DFT results

Ti$_2$CN (P4/mmm, No. 123) was studied in GGA-PBEsol, where its volume equals 10 Å³ per atom.
Within MACE-MPA-0 (machine-learned potential), face-centered cubic palladium (ε$_{biax}$ = -2% in the (001) plane) is found to have a volume of 15 Å³ per atom. In the lab, unstrained Pd (Fm-3m) shows a volume of 14.71 Å³/atom (diffraction).
ordered WSe$_{1.25}$Te$_{0.75}$ (P3m1, No. 156) was studied in PBE+D3(BJ), where its lattice constant a equals 3.355 Å, its lattice constant c equals 26.26 Å, its density equals 9.815 g/cm³ and its mean distance to the nearest neighbour equals 2.584 Å.
RuSn2 (I4/mcm) (at 5 GPa) was studied in WC, where its density of states within about 0.2 eV of the Fermi level equals 0.631 states/eV per atom.
CoCu$_2$Ti (P4mm, No. 99) was studied in EAM (force field) (remark: doubtful: it relaxed to a cell whose proportions differ from the given one's by over 8%; without LO-TO splitting), where its highest zone-center phonon equals 262 cm⁻¹.
YInSnMoS$_8$ (I-4m2, No. 119) (external pressure of 1.5 GPa) was studied in GGA-PBEsol, where its change in volume equals -2.334 %.
Within GGA-PBEsol, half-Heusler MgAuSn (F-43m) (at 4.5 GPa) is found to have a volume of 21 Å³ per atom. As measured, MgAuSn (F-43m) at ambient pressure has a volume of 21.95 Å³/atom (diffraction).
1T-HfSe2 (P-3m1) was studied in PET-OMat-S+D3(BJ) (machine-learned potential) (remark: without LO-TO splitting), where its highest zone-center phonon equals 220 cm⁻¹.
Sr2NiMoO6 (I4/m) (+1% uniaxial strain along [100]) was studied in GGA-PBEsol (remark: doubtful), where its hole mass (harmonic mean over directions) equals 0.665 m_e.
Within PET-MAD-S 1.6 (machine-learned potential), NbSi$_4$C$_5$ (P3m1, No. 156) is found to have a volume of 11 Å³ per atom.
luzonite-type In$_{0.75}$Ga$_{0.25}$As (P-43m, No. 215) was studied in r²SCAN, where its volume equals 27 Å³ per atom.
Within WC, strontium aluminum niobate (P4/mmm, No. 123) is found to have a theoretical band gap of 0.5 eV.
Within GGA-PBE, CoPt2NiSi2 (R-3m) (remark: doubtful: it includes the strain energy of another functional's geometry) is found to have a formation energy of -0.2 eV per atom.
cubic chromium(III) nitride was studied in r²SCAN (remark: not the ground state; doubtful), where its formation energy equals -0.7 eV per atom. In experiments on it, the formation enthalpy is -124 kJ/mol (cubic).
Within SevenNet-0+D3(BJ) (machine-learned potential), Hf$_2$ZrTiO$_8$ (Pm, No. 6) (ε$_{biax}$ = +1.5% in the (010) plane) is found to have an energy relative to the unstrained cell of 4.424 meV/atom and a mean in-plane stress, positive in tension of 4.089 GPa.
face-centered cubic nickel (ε$_{biax}$ = -1% in the (111) plane) was studied in MEAM (force field), where its volume equals 11 Å³ per atom. Experimentally, unstrained Ni (Fm-3m) has a volume of 10.94 Å³/atom (293 K, diffraction).